## MoS8TaV2 (P-6m2), (0001) biaxial strain, ε = +1.5%
PBEsol results
computed VBM–CBM gap: 0.00 eV

## Al2PAs (P3m1)
PW91 results
computed VBM–CBM gap: 1.73 eV

## vanadium ditelluride, two-dimensional structure
HSE06 results
computed VBM–CBM gap: 0.57 eV

## hafnium germanate (Cmmm)
GW (G0W0 from PBE) results
computed VBM–CBM gap: 3.13 eV

## MoSb2 (Pnnm)
PBEsol results
computed VBM–CBM gap: 0.00 eV

## As2Cl2GeSi (C2)
HSE06@PBE results
computed VBM–CBM gap: 1.52 eV

## MoN2V (P4/mmm), with the lattice vectors of NbVN2
WC results
computed VBM–CBM gap: 0.00 eV

## CdN2RbY (P222), (100) biaxial strain, ε = +2.4%
PBEsol results
computed VBM–CBM gap: 0.21 eV

## Ga3AlSb4 (P3m1)
HSE06@PBE results
computed VBM–CBM gap: 0.67 eV

## ordered Mo0.5W0.5O2 (P-6m2)
HSE06@PBE results
computed VBM–CBM gap: 1.20 eV

## tetragonal tungsten(VI) oxide (P4/nmm), (100) biaxial strain, ε = -1.5%
PBE+SOC results
computed VBM–CBM gap: 0.56 eV
measured: unstrained WO3 (γ, monoclinic I): band gap 2.6 eV (298 K)

## defect chalcopyrite cadmium thioaluminate (I-4), (110) biaxial strain, ε = -1%
HSE06@PBE results
computed VBM–CBM gap: 4.00 eV
measured: unstrained CdAl2S4 (I-4): band gap 3.82 eV (single crystal, 295 K, transmittance and reflectance)

## w-boron nitride (P63mc), +1.5% uniaxial strain parallel to [0001]
GW (G0W0 from PBE) results
computed VBM–CBM gap: 6.64 eV
measured: unstrained BN (h-BN, P63/mmc): band gap 5.9 eV (approximate)

## AsGa2InP2 (Imm2)
HSE06@PBE results
computed VBM–CBM gap: 1.16 eV

## zirconium disulfide (P-3m1)
HSE06 results
computed VBM–CBM gap: 1.42 eV
measured: band gap 1.7 eV (1T)

## O5SnW (I4mm)
r2SCAN results
computed VBM–CBM gap: 2.44 eV

## In5N8Y3 (Cmm2), (001) biaxial strain, ε = +1.2%
HSE06@PBE results
computed VBM–CBM gap: 1.88 eV

## LiNbO3-type lithium tantalate
HSE06@PBE results
computed VBM–CBM gap: 5.66 eV
measured: band gap 4.5 eV (UV absorption edge)

## cinnabar-type mercury telluride
GW (G0W0 from PBE) results
computed VBM–CBM gap: 1.12 eV
measured: HgTe (F-43m): band gap 0.0 eV (300 K)

## tetragonal sodium aluminum hydride, (001) biaxial strain, ε = -4.5%
PBE+D3 results
computed VBM–CBM gap: 4.44 eV

## ScGaO3 (Cm), on the lattice of ScAlO3
LDA results
computed VBM–CBM gap: 3.07 eV

## Ba2HgZnO4 (P2)
HSE06@PBE results
computed VBM–CBM gap: 2.90 eV

## Cd5S3Se3Zn (P3m1)
PBE+rVV10L results
computed VBM–CBM gap: 0.62 eV

## HfLa2O6Pb (R-3)
HSE03 results
computed VBM–CBM gap: 3.39 eV

## tungsten disulfide (P63/mmc)
PBEsol0 results
computed VBM–CBM gap: 2.09 eV
measured: band gap 1.3 eV (approximate)

## Cu3Ni (I4/mmm)
LDA results
computed VBM–CBM gap: 0.00 eV
measured: Cu0.75Ni0.25 (alloy, Fm-3m): band gap 0 eV (metallic, no gap)

## Cd2Mg3Se6Zn (P1), Cm ordering, 40% unlike pairs
HSE06@PBE results
computed VBM–CBM gap: 2.45 eV

## GaAl2N3 (P-3m1), +2.4% biaxial strain in the (10-10) plane
HSE06@PBE results
computed VBM–CBM gap: 3.54 eV
measured: GaAl2N3 (alloy, P63mc): band gap 4.87 eV (film, optical transmittance and reflectance)

## potassium metaantimonate (Fd-3m)
PBEsol results
computed VBM–CBM gap: 1.50 eV

## S2SeTeZn4 (P3m1)
HSE06 results
computed VBM–CBM gap: 1.30 eV

## auric sulfide (Fdd2)
RPBE results
computed VBM–CBM gap: 0.00 eV

## CaF6Sr2 (Immm), (001) biaxial strain, ε = +3.6%
PBE results
computed VBM–CBM gap: 6.80 eV